Compound; Space group; Case; Theory; Remark; Result; experiment
cubic cesium tin bromide; Pm-3m; -0.5% (110) biaxial strain; PET-OMAD-S (machine-learned potential); -; "strain energy E_s 0.214 meV per atom; mean in-plane stress (negative in compression) -0.178 GPa"; -
ordered Ga0.375Al0.625N; Cm; -0.5% (001) biaxial strain; PBEsol; -; "length of lattice vector a 20.89 angstrom; lattice parameter b 3.123 angstrom; c 5.445 angstrom; mass per unit volume 4.412 g cm⁻³; mean NN distance 1.897 angstrom; shortest center-to-vertex distance in the Al coordination polyhedron 1.882 angstrom"; -
MgBe2N2; P-3m1; -; GW (G0W0@PBE); -; calculated minimum direct energy gap 7.052 eV; -
ordered Sn0.25Ge0.5Si0.25O2; Cmmm; -; MACE-MPA-0 (machine-learned potential); without LO-TO splitting; highest optical phonon frequency at Γ 817 cm^-1; -
HgZnS2; R3m; -; HSE06@PBE; -; calculated minimum direct energy gap 1.276 eV; -
ordered Si0.5Ge0.5; Cm; -; GFN1-xTB (tight binding); -; direction-averaged hole mass m_h (harmonic mean) 0.171 m0; -
aluminum antimonide; Cmcm; [010] axis strained uniaxially by -3%; revPBE; -; mean atomic volume 24.2 Å³ per atom; unstrained AlSb (F-43m): volume = 28.86 Å³/atom (diffraction)
ordered Ba0.5Sr0.5ZrO3; Imm2; -; r2SCAN; -; mean atomic volume 14.4 Å³ per atom; -